First-principles data

TiSb2 in I4/mcm, (101) surface, 8.7 Å film | r2SCAN | density of electronic states g(E) within roughly 0.2 eV on either side of the Fermi level 0.596 states/eV per atom
w-boron nitride in No. 186, (101̄0) face, 8.8 Å film | HSE06@PBE | IP 7.21 eV
monoclinic silver carbonate, (001) face, 9.8 Å film | r2SCAN | IP 6.41 eV
monteponite (cadmium oxide), (001) face, 4.7 Å film | AM05 | conduction band minimum below the vacuum level 4.83 eV
tetragonal tin monoxide, atomically thin sheet, 2 layers | rev-vdW-DF2 | IP 4.77 eV; vs expt.: SnO (P4/nmm): ionisation energy 4.65 eV (film, p-type, measured in air, photoelectron spectroscopy in air)
pyrite-type germanium dioxide | HSE06@PBE | calculated band gap 2.15 eV; vs expt.: GeO2 (rutile, P42/mnm): band gap 4.68 eV (10 K, optical absorption)
perovskite RbMnF3 in Pm-3m, Cr substituting for Mn, 1 in 8 | PBE+U | net spin magnetisation per cell 1 Bohr magnetons | maximum local spin moment 4.674 Bohr magnetons
Sn₂GeSi₃N₈ in No. 6 | vdW-DF (remark: doubtful: it includes the strain energy of another functional's geometry) | E_f -0.28 eV/atom
In2Ga2As3Sb in R3m, Mg substituting for In (next to 4 As), 1 in 8 | PBEsol (remark: doubtful) | substitution energy -0.10 eV
BaSrHf2O6 in I-42m | PBE (remark: doubtful: it includes the strain energy of another functional's geometry) | E_f -3.42 eV/atom
zinc thioaluminate (ZnAl₂S₄) in No. 160 | PBE+D3(BJ) | calculated band gap 0.20 eV; vs expt.: ZnAl2S4 (Fd-3m): band gap 3.5 eV (single crystal, 300 K, optical absorption edge)
hexagonal cadmium telluride, (101̄0) face, 15.9 Å film | PBEsol | specific surface energy 0.24 J/m^2
β-NbNO | RPBE | calculated minimum vertical band gap 1.792 eV; vs expt.: NbNO (P21/c): optical gap 2.1 eV (at an unstated temperature, on a film)
Ga₄TeSeS₂, neutral S vacancy defect (site 1 of 2) in a sheet, 32-atom cell | r2SCAN | vertical distance between the top and bottom atoms 5.041 angstrom | average outward movement of the atoms coordinating the defect site -0.157 angstrom | maximum host-atom displacement 0.316 angstrom
zinc-blende GaP in F-43m, neutral Ga interstitial, 32-atom cell, Ga-rich | MS2 (remark: doubtful: it includes the strain energy of another functional's geometry) | formation energy E_f 4.46 eV
Cd₂Sn₂SSe₃ in No. 6 | rev-vdW-DF2 | length of lattice vector a 4.127 angstrom | lattice parameter b 4.125 angstrom | unit cell dimension c 11.56 angstrom | conventional unit cell angle β 90.04 °